## CuSr2O3 [Immm]
r2SCAN+rVV10 results
formation energy from the elements: -2.38 eV/atom

## CdBiS2Cl [Pnma], gap: own, wavelength: 494, thickness: 500
r2SCAN+rVV10 with independent particles and r2SCAN+rVV10's gap, where absorption reaches 1 per μm results
photon energy at α = 1 × 10⁴ cm⁻¹: 2.61 eV

## Ba3P14 [C2], start: r²SCAN
GW (G0W0 from r2SCAN) results
calculated band-gap energy: 2.35 eV

## Ti8H9 [Fm-3m]
r2SCAN results
mean atomic volume: 9.4 A^3/atom

## Au2YSrSi2 [P-6m2]
r2SCAN results
net magnetic moment μ: 0.00 Bohr magnetons per atom

## MgYSi [P-62m]
r2SCAN results
K0: 72 GPa

## CaLiN [R-3m]
r2SCAN results
formation energy from the elements: -0.67 eV/atom
experiment: CaLiN (Pnma): formation enthalpy = -217 kJ/mol (powder, high-temperature oxide melt drop solution calorimetry)

## Zr3GeO8 [I-42m]
PBE results
crystal density: 5.84 g/cc
crystal binding energy relative to isolated atoms: 6.91 eV/atom

## Co3F8 [C2/m]
r2SCAN+U results
formation energy from the elements: -2.17 eV/atom

## PtPd2Li2O7 [C2/m]
r2SCAN results
q_Bader(O): -0.91 e

## TaLuO4 [P2_1]
HSE06 results
calculated Eg^dir: 5.42 eV
crystal density: 10.36 g/cc
energy above the convex hull of competing phases: 67 meV/atom
experiment: TaLuO4 (phase not stated): density = 9.75 g/cm³

## W2VNb [Fm-3m]
r2SCAN results
crystal density: 13.59 g/cc
crystal binding energy relative to isolated atoms: 6.77 eV/atom
electronic DOS g(EF): 0.71 per eV per atom

## TiMnCl5 [I4_1/a]
r2SCAN+U results
calculated band-gap energy: 1.93 eV

## Cu2PtCl4F2 [C2/m]
r2SCAN+rVV10 results
maximum on-site magnetic moment: 0.67 μB
Js: 0.00 T
min(E_non-FM) − EFM: -14 meV per magnetic atom

## rutile MnF2 [P4_2/mnm], start: HSE06
spin-polarised G0W0 from HSE06 results
onset of empty d states above EC in HSE06-based G0W0: 2.71 eV

## KBiP2O7 [P1]
r2SCAN results
net magnetic moment μ: 0.00 Bohr magnetons per atom

## U2CuGa3 [Pmm2]
r2SCAN results
maximum on-site magnetic moment: 2.42 μB
Js: 0.61 T
magnitude of the spin polarization at the Fermi level: 6 %
min(E_non-FM) − EFM: 9 meV per magnetic atom

## NaHg4Sb3 [R-3m]
PBE results
net magnetic moment μ: 0.00 Bohr magnetons per atom

## LiFeSe2O6 [I-42d]
r2SCAN+U results
calculated band-gap energy: 2.86 eV

## Co2CsClF5 [Cc]
r2SCAN results
maximum on-site magnetic moment: 2.86 μB
Js: 0.00 T
magnitude of the spin polarization at the Fermi level: 0.0 %
min(E_non-FM) − EFM: -62 meV per magnetic atom

## MnICl [Pmm2]
r2SCAN with spin-orbit coupling in second variation results
r2SCAN magnetic anisotropy constant K: 0.04 MJ/m³
magnetic anisotropy energy (MAE) per magnetic atom calculated with the r²SCAN functional: 0.027 meV
r2SCAN orbital moment on the atom with the largest magnetic moment: 0.017 μB

## LiBH4 [Pmn21]
r2SCAN results
net magnetic moment μ: 0.00 Bohr magnetons per atom

## AlCa10Li [I4/mmm]
r2SCAN results
mean atomic volume: 37.9 A^3/atom

## Pd2IrMn3 [P4/mmm]
PBE results
maximum on-site magnetic moment: 3.73 μB
Js: 0.00 T
magnitude of the spin polarization at the Fermi level: 0.0 %
min(E_non-FM) − EFM: -310 meV per magnetic atom